DFT results

ordered W0.75Mo0.25 [Cmmm] | PET-OMAD-S (machine-learned potential) | ΔE_f 0.0 eV atom⁻¹
TaCuGe [P6_3/mmc] | PBEsol (remark: without LO-TO splitting) | highest Γ-point phonon frequency 251 cm⁻¹
Na2RhO2F [P-3m1] | PBEsol | calculated direct gap E_g,dir 1.615 eV
AgCuCo2O4 [P-6m2] | r2SCAN | lowest Γ-point phonon frequency excluding acoustic modes (imaginary reported as negative) 50.30 cm⁻¹
CsRbCdMg2O4 [Cm] | MACE-MPA-0+D3(BJ) (machine-learned potential) (remark: without LO-TO splitting) | highest Γ-point phonon frequency 547 cm⁻¹
Pb3Ge2Se2Te3 [R3m] | PBEsol | ΔE_f -0.3 eV atom⁻¹
Li2HgBr4 [P-42m] | r2SCAN+D3(BJ)-ATM | lowest Γ-point phonon frequency excluding acoustic modes (imaginary reported as negative) 34.31 cm⁻¹ | orientationally averaged electronic relative permittivity ε_r,∞ 3.422 | directionally averaged long-wavelength refractive index 1.850 | birefringence Δn (n_e − n_o) 0.006
Pb4SSe2Te [P4/mmm] | BEEF-vdW | ΔE_f -0.5 eV atom⁻¹
TeS [P63/mmc] | PBEsol | volumetric mass density 6.016 g/cc | mean nearest-neighbour distance 2.877 Å | cell parameter a 3.550 Å | lattice parameter c 8.076 Å | shortest distance between tellurium and a neighbouring atom 2.877 Å
1T-HfSe2 [P-3m1], +3.6% shear strain between [1-100] and [11-20] | r2SCAN+rVV10 | strain energy 5.227 meV atom⁻¹ | shear stress 1.843 GPa
Al7PSb6 [I-4m2] | PBEsol | hole effective mass m_h* harmonically averaged over directions 0.193 m0 | arithmetic mean of the Voigt and Reuss shear moduli 30.41 GPa | Young's modulus E in the Hill approximation 77.51 GPa | elastic stiffness coefficient c11 104.1 GPa | elastic stiffness coefficient c12 25.54 GPa
Ba3In2O5Se [P4/mmm] | HSE12s (remark: without LO-TO splitting) | highest Γ-point phonon frequency 716 cm⁻¹
Sr2CaSnTe2Se2 [P2/m], under +3.6% shear between [001] and [010] | N12 | orientationally averaged electronic relative permittivity ε_r,∞ 7.721 | directionally averaged long-wavelength refractive index 2.779
Ag3NbS2TeSe [Cm], (001) biaxial strain, ε_∥ = +2%, ε_⊥ = 0 | r2SCAN (remark: without LO-TO splitting) | highest Γ-point phonon frequency 394 cm⁻¹
ordered Al0.5In0.5N [P-4m2], ε_[100] = +3%, uniaxial | PBEsol | strain energy 7.253 meV atom⁻¹ | axial stress under uniaxial loading (tensile positive) 6.042 GPa
D03 Mg3Y | PBEsol | intrinsic resistivity at 300 K 15 uOhm cm
fcc Al, ε_[111] = -2.4%, uniaxial | r2SCAN (remark: doubtful: the cell may not be fully relaxed) | phonon-limited in-plane resistivity ρ_ab at 300 K 1.970 uOhm cm | phonon-limited electrical resistivity ρ_c at 300 K 2.104 uOhm cm | electron-phonon interaction constant lambda 0.359 | electron mean free path at 300 K 28.76 nm [expt.: unstrained Al (Fm-3m): resistivity = 2.65 μΩ cm (293 K), electron–phonon coupling constant = 0.4; unstrained Al (fcc, Fm-3m): resistivity = 2.66 μΩ cm (300 K, eddy current conductivity)]
CsAlTe2 [C2/c] | PBEsol | volume 39 A^3/atom
NaLiBe2Sb2 [P-3m1], ε_[11-20] = +3.6%, uniaxial | PBEsol | avg. transverse strain ε_T -0.856 %
SiC3O8 [C2] | PBEsol | average distance from Si to its 4 nearest neighbors 1.645 Å | average distance from C to its 4 nearest neighbors 1.395 Å
LiPr2Se3H [Immm] | MACE-MPA-0 (machine-learned potential) (remark: without LO-TO splitting) | highest Γ-point phonon frequency 761 cm⁻¹
GaSeBr [P21/m] | LDA | volume 27 A^3/atom
HgBe3S3Se [R3m], ε_[11-20] = -2%, uniaxial | r2SCAN | calculated direct gap E_g,dir 1.476 eV
SrHgAsI [R-3m] | rVV10 | bulk modulus B_0 26 GPa